DFT results

As measured, K4CdP2 (R-3m) has a = 5.681 Å (single crystal, single-crystal X-ray diffraction). Calculations on K4CdP2 [R-3m] with GGA-PBEsol yield a volumetric mass density of 2.234 g/cc, a mean distance to the closest neighbouring atom of 2.893 Å, an a of 5.630 Å, a lattice parameter c of 26.87 Å and an average P nearest-neighbor distance of 2.390 Å.